DFT results

We ran rigid-ion Morse (force field) on ordered Sn0.25Si0.75O2 (space group #5) and found that its volume is 14.8 Å³ per atom.
When Pt2Si3 (space group #194) (-2.25% biaxial strain parallel to (0001)) is calculated with DFT (PBE), the volume is 15.8 Å³ per atom.
We ran CHGNet 0.3.0 (machine-learned potential) on rutile NbO2 (space group P42/mnm) and found that its volume is 12.2 Å³ per atom. In the lab, NbO2 (I41/a) shows a volume of 11.59 Å³/atom (diffraction).
When NiPtGe2 (space group #26) (+2% strain applied along the [001] axis) is calculated with PET-OMat-S (machine-learned potential), the volume is 15.3 Å³ per atom.
We ran PBE+D3(BJ) on Sn2TiS4Se2 (space group #164) (+0.8% biaxial strain parallel to (0001)) and found that its volume is 22.4 Å³ per atom.
We ran r2SCAN meta-GGA on Cu3ScSe3 (space group #148) and found that its volume is 18.5 Å³ per atom.
When CuIn2Sn2 (space group C2/c) (-1.5% uniaxial strain along [010]) is calculated with MACE-MPA-0 (machine-learned potential), the volume is 24.0 Å³ per atom.
When ScYN2 (space group #12) is calculated with PET-MAD-S 1.6+D3(BJ) (machine-learned potential), the volume is 12.9 Å³ per atom.
When Co3RhSi4 (space group #146) (+2.4% biaxial strain parallel to (0001)) is calculated with GFN1-xTB (tight binding), the volume is 12.5 Å³ per atom.
When ordered Ta0.5Nb0.5C (space group #174) (-2.4% biaxial strain parallel to (0001)) is calculated with CHGNet 0.3.0 (machine-learned potential), the volume is 12.0 Å³ per atom.
We ran DFT (PBEsol) on ScAgKCsCl6 (space group #129) and found that its volume is 26.9 Å³ per atom.
We ran PET-OMat-S (machine-learned potential) on HgRbBr3 (space group #221) and found that its volume is 36.0 Å³ per atom.
When Ga8TaTi4Sc (space group #12) (-1% strain applied along the [001] axis) is calculated with PET-MAD-S 1.6 (machine-learned potential), the volume is 16.2 Å³ per atom.
We ran SevenNet-l3i5 (machine-learned potential) on ZrSiO4 (space group F-43m) and found that its volume is 24.1 Å³ per atom. Measurements on ZrSiO4 (I41/amd) find a volume of 10.86 Å³/atom (diffraction).
When NiPdSi2 (space group #11) (+0.5% biaxial strain parallel to (001)) is calculated with DFT (PBEsol), the volume is 13.3 Å³ per atom.
We ran DFT (PBE) on In4Al3GaSe12 (space group R3) and found that its volume is 23.9 Å³ per atom.